Simulation summary

Formula & Symmetry & Case & Method & Remark & Result & experimental value \\
\hline
In$_2$GaNaBr$_6$ & R-3, No. 148 & - & r²SCAN & - & directionally averaged hole effective mass (harmonic mean) 1.942 m_0 & - \\
Pd$_3$Ca$_2$ & Immm, No. 71 & - & PET-OMat-S (machine-learned potential) & - & Voigt–Reuss–Hill shear modulus 23.55 GPa; Hill Young's modulus E$_H$ 63.57 GPa; polycrystalline Poisson's ratio ν (Hill average) 0.349; longitudinal acoustic velocity (polycrystalline average) 4.068 km s⁻¹; polycrystalline transverse sound velocity 1.957 km s⁻¹; elastic-constant Debye temperature T$_D$ 235.3 K & - \\
ordered InP$_{0.2}$Sb$_{0.8}$ & I-4, No. 82 & - & SevenNet-0 (machine-learned potential) & - & cell volume per atom 34.4 Å³/atom & - \\
Ir$_3$Ta & P6$_3$/mmc, No. 194 & using the TaNi$_3$ cell parameters & r²SCAN & - & mean density of states in a window of roughly ±0.2 eV centred on E$_F$ 0.247 states/eV per atom & - \\
SnAu$_2$Sb & R-3m, No. 166 & -0.75% (11-20) biaxial strain & HSE12s & - & mean density of states in a window of roughly ±0.2 eV centred on E$_F$ 0.398 states/eV per atom; mean Fermi velocity ⟨v$_F$⟩ 11.08 10⁵ m/s; strain energy E$_s$ 0.576 meV atom⁻¹; mean in-plane stress (negative in compression) -0.679 GPa & - \\
Pt$_2$Ta$_2$HfS$_{10}$ & C2/m, No. 12 & -0.75% (100) biaxial strain & HSE06+D3(BJ) & - & theoretical electronic band gap 0.00 eV & - \\
CoMgSb & F-43m & - & PBEsol+SOC & - & theoretical electronic band gap 0.00 eV & - \\
Ir5RhSi4 & C2/m & +3.6% biaxial strain in the (001) plane & r²SCAN & without LO-TO splitting & highest Γ-point phonon frequency 442 cm^-1 & - \\
GaCo$_2$Mg$_3$ & P4/mmm, No. 123 & - & DFT-LDA & - & mean density of states in a window of roughly ±0.2 eV centred on E$_F$ 1.078 states/eV per atom; spin polarization near E$_F$ -63.23 %; maximum atom-resolved spin moment 0.503 Bohr magnetons & - \\
hexagonal La$_2$O$_3$ & - & uniaxial [1-100] strain of -1.5% & WC & - & strain energy E$_s$ 1.326 meV atom⁻¹; stress along the uniaxial loading direction (positive for tension) -1.760 GPa & - \\
Hg$_4$Cd$_2$STe$_5$ & P3m1, No. 156 & uniaxial [1-100] strain of +0.5% & r²SCAN & without LO-TO splitting & highest Γ-point phonon frequency 262 cm^-1 & - \\
PoAlGaS$_4$ & I-4, No. 82 & - & r²SCAN & - & cell volume per atom 24.8 Å³/atom & - \\
AgK$_2$I$_2$Br & Immm, No. 71 & - & r²SCAN & - & E$_{form}$ -1.39 eV atom⁻¹ & - \\
GaInCu$_2$Se$_4$ & I-4, No. 82 & - & GGA-PBEsol & - & cell volume per atom 22.8 Å³/atom & - \\
AlZnBa$_2$ & P4/mmm, No. 123 & - & PET-OMat-S (machine-learned potential) & without LO-TO splitting & highest Γ-point phonon frequency 155 cm^-1 & - \\
Bi$_2$Sr$_2$Ba & P-3m1, No. 164 & - & GGA-PBEsol & doubtful: it relaxed to a cell whose proportions differ from the given one's by over 8% & bulk elastic modulus 26 GPa & - \\
Zr$_3$SnSTe$_7$ & P3m1, No. 156 & ε$_{biax}$ = -3.6% in the (0001) plane, all other strains zero & DFT-LDA & - & mean density of states in a window of roughly ±0.4 eV centred on E$_F$ 0.417 states/eV per atom & - \\
PdHfSc$_2$ & P4/mmm, No. 123 & using the Sc$_2$HfCu cell parameters & vdW-DF3-opt2 & - & mean density of states in a window of roughly ±0.2 eV centred on E$_F$ 1.195 states/eV per atom; mean Fermi velocity ⟨v$_F$⟩ 2.766 10⁵ m/s & - \\
Mn$_3$CrTa$_2$ & R-3m, No. 166 & - & GGA-PBEsol & - & polycrystalline transverse sound velocity 2.715 km s⁻¹; elastic-constant Debye temperature T$_D$ 386.4 K & - \\
C54 TiGe$_2$ & - & uniaxial [001] strain of -0.5% & PET-OMAD-S (machine-learned potential) & - & cell volume per atom 15.4 Å³/atom & unstrained TiGe2 (Fddd): volume = 15.97 Å³/atom (diffraction) \\
SnAlAgSc & Pmmm, No. 47 & - & HSE & - & theoretical electronic band gap 0.00 eV & - \\
AlNiO$_3$ & R-3, No. 148 & - & DFT-LDA & - & magnetic moment 0.20 Bohr magnetons per atom & - \\
AlSc$_2$N$_3$ & I4/mmm, No. 139 & - & GGA-PBEsol & - & theoretical minimum direct band gap 0.294 eV & - \\
NbAsS & Immm, No. 71 & - & HSE & without LO-TO splitting & highest Γ-point phonon frequency 325 cm^-1 & - \\
Cr$_2$Ta$_3$ & I4/mmm, No. 139 & using the Ta$_3$Mo$_2$ cell parameters & HSEsol & - & lowest optical phonon frequency at Γ (imaginary shown as negative) -53.04 cm^-1 & - \\
Pb3ZnS3Te & R3m & - & PBEsol+U & - & CBM effective mass 0.39 m_0 & - \\
rhombohedral CsLaIn$_{2}$I$_{6}$ & R3 & +1.6% biaxial strain in the (0001) plane, other dimensions held & HSE03 & - & theoretical electronic band gap 2.99 eV & - \\
Cu7Co & Fm-3m & - & MACE-MPA-0 (machine-learned potential) & not the ground state & longitudinal acoustic velocity (polycrystalline average) 4.804 km s⁻¹; polycrystalline transverse sound velocity 2.428 km s⁻¹; elastic-constant Debye temperature T$_D$ 355.1 K & - \\
Bi$_2$Mg$_2$NaCs & P4mm, No. 99 & - & PET-OMat-S (machine-learned potential) & - & bulk elastic modulus 12 GPa & - \\
Cu$_2$SiO$_4$ & I-42d, No. 122 & ε$_{biax}$ = +1.6% in the (001) plane, all other strains zero & PBEsol+DMFT & - & theoretical electronic band gap 4.33 eV & - \\
3R-MoS$_2$ & - & at a pressure of 2 GPa & rev-vdW-DF2 & - & (V − V$_0$)/V$_0$ -3.956 % & - \\
MnS$_2$ & R-3m, No. 166 & - & r2SCAN+rVV10 & - & lowest optical phonon frequency at Γ (imaginary shown as negative) 262.2 cm^-1 & - \\